Simulation summary

With r²SCAN, we obtain for Y2Ru3Ni in R-3m a density of states within about 0.2 eV of the Fermi level of 0.620 states/eV per atom, a Drude plasma energy (mean over directions) of 3.396 eV, a Drude plasma energy (in the basal plane) of 4.059 eV, a resistivity times mean free path, ρλ (mean over directions) of 19.64 10⁻¹⁶ Ω m² and a resistivity times mean free path, ρλ (in the basal plane) of 13.82 10⁻¹⁶ Ω m². With HSEsol, we obtain for ordered MoSn₁.₅Ge₀.₅ in Fmm2 (constrained to the Mo₂Sn₃Pb lattice) a density of states within about 0.2 eV of the Fermi level of 0.254 states/eV per atom. With r²SCAN, we obtain for ordered Hf₀.₅Zr₁.₅Pt in P4mm a density of states within about 0.2 eV of the Fermi level of 0.489 states/eV per atom. With HSE, we obtain for CaZr2Pd2 in I4/mmm a density of states within about 0.2 eV of the Fermi level of 0.388 states/eV per atom, a shear modulus (Hill average) of 30.60 GPa, a Young's modulus (Hill average) of 82.31 GPa, an elastic constant C11 of 147.8 GPa, an elastic constant C12 of 61.39 GPa and an elastic constant C13 of 72.39 GPa. Calculations on Cd₂SnPbGe₂P₂As₂ in P1 ((100)-plane biaxial strain: +1.6%) with SCAN yield a density of states within about 0.2 eV of the Fermi level of 0.096 states/eV per atom. Calculations on Sn3Si4C3 in R3m (+2% biaxial strain in the (0001) plane) with mBEEF (remark: doubtful) yield a density of states within about 0.2 eV of the Fermi level of 0.082 states/eV per atom. Calculations on Sc₂NbZn in P4/mmm ((100)-plane biaxial strain: -3.6%) with PBEsol+SOC yield a density of states within about 0.2 eV of the Fermi level of 0.950 states/eV per atom and a mean Fermi velocity of 2.971 10⁵ m/s. Calculations on La₂Sc₃P₄As in Imm2 with MN15-L yield a density of states within about 0.2 eV of the Fermi level of 0.078 states/eV per atom. With HSE, we obtain for Gd₂MnNi₂ in Immm (remark: doubtful: it relaxed to a cell whose proportions differ from the given one's by over 8%) a density of states within about 0.2 eV of the Fermi level of 0.565 states/eV per atom, a spin polarisation near the Fermi level of 12.23 % and a largest spin moment on one atom of 7.381 μB. With HSE, we obtain for AgAu₅Ga₂ in I4/mmm (remark: doubtful: it relaxed to a cell whose proportions differ from the given one's by over 8%) a density of states within about 0.2 eV of the Fermi level of 0.283 states/eV per atom. With revTPSS, we obtain for Ti₂Cu₃Ga in P4/mmm (constrained to the Ti₂Ru₃Ga lattice) (remark: doubtful) a density of states within about 0.2 eV of the Fermi level of 0.645 states/eV per atom. With AM05, we obtain for MnO₂ in Pnnm a density of states within about 0.2 eV of the Fermi level of 0.285 states/eV per atom and a largest spin moment on one atom of 2.393 μB. Experimentally, MnO2 (P42/mnm) has an ordered moment of 2.34 μB (for Mn).